Calculated properties

We ran PBEsol on the zirconium titanium cobalt germanide ZrTiCoGe in Pmc2$_1$ and found that its atomic volume is 16 Å³ per atom. When Ir2Cu3Al3 in P3m1 is calculated with PBEsol, the atomic volume is 14 Å³ per atom. We ran LDA on the yttrium scandium indium nitride YScIn$_4$N$_6$ in C2/m and found that its atomic volume is 12 Å³ per atom. We ran PET-OMAD-S (machine-learned potential) on ordered AgBTe$_{0.25}$S$_{0.25}$Se$_{1.5}$ in P1 and found that its atomic volume is 19 Å³ per atom. When ordered RbO$_2$I$_{0.75}$Cl$_{0.25}$ in Imm2 is calculated with MACE-MPA-0 (machine-learned potential), the atomic volume is 23 Å³ per atom. When the Mg-Rh-In compound Mg$_5$Rh$_4$In in P4/mmm is calculated with PET-OMat-S (machine-learned potential), the atomic volume is 17 Å³ per atom. We ran SevenNet-l3i5 (machine-learned potential) on Ta5WMo4 in P4/mmm and found that its atomic volume is 17 Å³ per atom. We ran MACE-MPA-0 (machine-learned potential) on the titanium vanadium silicide Ti$_2$V$_2$Si$_3$ in C2/m and found that its atomic volume is 14 Å³ per atom. We ran r2SCAN on PbSn2HgTe4 in Pmmm and found that its atomic volume is 32 Å³ per atom. When Ba4SrZn5 in P4/mmm is calculated with r2SCAN, the atomic volume is 33 Å³ per atom. We ran MACE-MPA-0 (machine-learned potential) on RuCo4Ni in Amm2 and found that its atomic volume is 11 Å³ per atom. When the Mg-Y-Lu-Co compound Mg$_3$Y$_3$LuCo$_2$ in Pm is calculated with PET-OMat-S (machine-learned potential), the atomic volume is 24 Å³ per atom. We ran r2SCAN on Ba2Sc2CuAgSe6 in Pm and found that its atomic volume is 26 Å³ per atom. We ran PBEsol on the calcium hafnium nitride CaHf$_3$N in R-3m and found that its atomic volume is 19 Å³ per atom. We ran r2SCAN on the Mg-Ni compound Mg$_5$Ni in P4/mmm and found that its atomic volume is 19 Å³ per atom. We ran PET-OMAD-S (machine-learned potential) on the gallium oxide GaO in Imm2 and found that its atomic volume is 15 Å³ per atom. When the Co-Pd-Pt-Ni compound Co$_6$PdPt$_3$Ni$_6$ in Fmm2 is calculated with r2SCAN, the atomic volume is 12 Å³ per atom. When VMo2C2 in R-3m is calculated with PBEsol, the atomic volume is 11 Å³ per atom. When N$_3$PSi$_4$ in C2/m is calculated with HSE06, the atomic volume is 14 Å³ per atom. When RbCa2Cl5 in Immm is calculated with r2SCAN, the atomic volume is 27 Å³ per atom. We ran r2SCAN+D3(BJ)-ATM on the palladium tin selenide PdSnSe$_3$ in P2$_1$/m and found that its atomic volume is 23 Å³ per atom. We ran MACE-MPA-0 (machine-learned potential) on the Mo-Ir compound MoIr$_2$ in I4$_1$/amd and found that its atomic volume is 15 Å³ per atom. We ran r2SCAN+SOC on the Ca-Rh-Zn compound CaRhZn$_2$ in Cmcm and found that its atomic volume is 19 Å³ per atom. Experiment gives F6GeK2 (P-3m1) a volume of 14.13 Å³/atom (diffraction). When trigonal F$_6$GeK$_2$ is calculated with r2SCAN+D3(BJ), the atomic volume is 14 Å³ per atom. When the V-Mo-Rh compound V$_5$Mo$_4$Rh in P4/mmm is calculated with r2SCAN+rVV10, the atomic volume is 14 Å³ per atom. When the Mg-Ta-Pt compound Mg$_2$TaPt$_3$ in P4/mmm is calculated with r2SCAN, the atomic volume is 16 Å³ per atom. We ran r2SCAN on ZrIrNiAl in F-43m and found that its atomic volume is 15 Å³ per atom. When B$_2$Ba$_2$CaS$_4$Se$_2$ in P-1 is calculated with PET-OMAD-S (machine-learned potential), the atomic volume is 24 Å³ per atom. When CaCu3Si3GeO12 in R-3 is calculated with GAM, the atomic volume is 9 Å³ per atom. We ran PET-OMAD-S (machine-learned potential) on the Ti-Bi compound Ti$_3$Bi in I4/mcm and found that its atomic volume is 19 Å³ per atom. When NiAu5In4 in C2/m is calculated with PBEsol, the atomic volume is 20 Å³ per atom. We ran PBEsol on N$_2$OZr$_2$ in C2/m and found that its atomic volume is 12 Å³ per atom.